DFT results

When the monoclinic ordered In0.5Sc0.5N(010) surface (space group Cm) (film thickness 5.3 Å) is calculated with r²SCAN+D3(BJ)-ATM, the theoretical smallest direct gap is 1.424 eV.
When the rhombohedral InGaO3(0001) surface (space group R-3) (film thickness 18.8 Å) is calculated with HSE06@PBE, the theoretical smallest direct gap is 3.311 eV. In the lab, bulk InGaO3 (β-Ga2O3 type, C2/m) shows a band gap of 3.3 eV (approximate).
We ran HSE06@PBE on the (11-20) surface of MgZnTe2 (space group R3m) (4.4 Å film) and found that its theoretical smallest direct gap is 3.390 eV.
When the zinc-blende ZnTe(110) surface (film thickness 8.7 Å) is calculated with PBE+D3(BJ), the theoretical smallest direct gap is 1.747 eV. Experiment gives bulk ZnTe (F-43m) a band gap of 2.26 eV.
When the zinc-blende InP(110) surface (space group F-43m) (film thickness 8.3 Å) is calculated with HSE06@PBE, the theoretical smallest direct gap is 1.964 eV. As measured, bulk InP (cubic (-43m), F-43m) has a band gap of 1.35 eV.
When the orthorhombic BaZnOS(100) surface (space group Cmcm) (film thickness 5.9 Å) is calculated with HSEsol, the theoretical smallest direct gap is 3.223 eV.
We ran LDA on a 2D slab of hexagonal BN (space group P-6m2) (2 ML) and found that its theoretical smallest direct gap is 4.353 eV. As measured, BN (hexagonal (h-BN), P63/mmc) has a smallest direct gap of 6.45 eV (film, doped, 300 K, photocurrent excitation spectroscopy).
When the beta-Ge3N4(0001) surface (space group P6_3/m) (film thickness 4.6 Å) is calculated with HSE06@PBE, the theoretical smallest direct gap is 1.607 eV.
We ran HSEsol on a 2D slab of monoclinic ordered Cd0.5Hg0.5Cl2 (space group C2/m) (1 ML) and found that its theoretical smallest direct gap is 3.955 eV.
When tetragonal MgPbO2 (space group P4mm) is calculated with r2SCAN, the theoretical smallest direct gap is 2.036 eV.
We ran PBEsol on the rhombohedral ordered Al0.5In0.5N(11-20) surface (space group R3m) (film thickness 9.9 Å) and found that its theoretical smallest direct gap is 1.025 eV. When Al0.5In0.5N (alloy, wurtzite, P63mc) is measured, the optical gap is 2.56 eV (film, sputtered on sapphire, degenerate n-type 10^20-10^21 cm-3, Burstein-Moss shifted).
We ran HSE06 on the orthorhombic BaBiO2Cl(100) surface (space group Cmcm) (film thickness 8.7 Å) and found that its theoretical smallest direct gap is 2.490 eV. In experiments on bulk BaBiO2Cl (Cmcm), the band gap is 3.71 eV (powder, UV-vis diffuse reflectance).
We ran PBEsol on the (11-20) surface of YAlO3 (space group R-3c) (8.0 Å film) and found that its theoretical smallest direct gap is 3.802 eV.
We ran HSE06@PBE on the monoclinic ordered PbS0.5Se0.5(010) surface (space group C2/m) (film thickness 8.4 Å) and found that its theoretical smallest direct gap is 1.736 eV. Experiment gives bulk PbS0.5Se0.5 (alloy, Fm-3m) a band gap of 0.33 eV (300 K).
When the trigonal InGaAlSb3(11-20) surface (space group P3m1) (film thickness 8.9 Å) is calculated with PBEsol, the theoretical smallest direct gap is 1.063 eV.
We ran HSE06@PBE on the (110) surface of LiI (space group Fm-3m) (6.3 Å film) and found that its theoretical smallest direct gap is 4.144 eV. Measurements on bulk LiI (Fm-3m) find a band gap of 5.9 eV.